First-principles data

CsTiV2W8Si22N44 in Pm by r²SCAN → bulk modulus 73 GPa
BaHfSe3 in #62, elements: metals by r²SCAN → minimum swap energy ΔE_swap over pairs of unlike atoms 3.63 eV
Mg2FeO3 in #164, ion: H, by: interstitial, directions: 1 by a learned potential (on structures that it relaxed and DFT didn't) → MLIP migration barrier of interstitial H along the lowest-energy path 0.59 eV
black dioptase (CuSiO3) in R-3 by r2SCAN+U+rVV10 → volume 15.5 Å^3/atom [lab value: volume 15.50 Å³/atom (diffraction)]
LiZr3Rh2N in #227 by r²SCAN → enthalpy of formation -0.99 eV/atom
(02-21) HgSnF6 surface in #148 by r2SCAN+rVV10 → surface formation energy 0.53 J m⁻²
(011) LiYGeSe4 surface in #62 by r2SCAN+rVV10 (remark: may be polar) → surface formation energy 0.54 J m⁻²
Co2Mn3O8 in #212 by r2SCAN+U → crystal density 4.97 g/cc, energy relative to the most stable decomposition products 23 meV atom⁻¹ [lab value: Co2Mn3O8 (orthorhombic, Pmn21): density 5.13 g/cm³]
(001) NiTe3 surface in #58, nonmagnetic calculation by r2SCAN+rVV10 → work function 4.86 eV
CeHf7O16 in #1 by r²SCAN → volume 11.5 Å^3/atom
CsPt3Ga4 in #123 by r2SCAN+rVV10 → enthalpy of formation -0.46 eV/atom
(011) Li2Te2O5 surface in #4 by r²SCAN → surface formation energy 0.29 J m⁻²
(121) DyAlO3 perovskite surface by r²SCAN (remark: 4f levels left out) → E_vac − E_VBM 6.68 eV
LiMnTa2O6 in #146, neutral vacant O site, O-rich growth conditions by r²SCAN → defect formation enthalpy ΔH_f 4.99 eV
Sr3Sc2Si3O12 in #230 by r²SCAN → enthalpy of formation -3.41 eV/atom
Ca5Pd2Ge in #140 by r²SCAN → crystal density 3.81 g/cc, energy relative to the most stable decomposition products 29 meV atom⁻¹, E_coh per atom 3.44 eV/atom, density of states at the Fermi level 0.51 per eV per atom
Pd2Tl2In in P-3m1 by r²SCAN → enthalpy of formation -0.29 eV/atom
(103) LaTi3NbN5 surface in #59 by r²SCAN → work function 2.69 eV
(100) V2Ga5 surface in #127 by r²SCAN → surface formation energy 1.47 J m⁻²
Sr16Hf15TeO48 in P1 by r2SCAN0 → net magnetic moment μ 0.00 Bohr magnetons per atom
(110) Ba2AlTaO6 surface in #225 by r²SCAN → surface formation energy 1.20 J m⁻²
V19Te16 in #6 by r2SCAN+rVV10 → calculated E_g 0.00 eV
BaLa2ZnSe5 in P21/c by r2SCAN+rVV10 → volume 28.6 Å^3/atom
NbPd3Te in #47 by r²SCAN → crystal density 9.17 g/cc, energy relative to the most stable decomposition products 58 meV atom⁻¹, E_coh per atom 4.60 eV/atom, density of states at the Fermi level 0.45 per eV per atom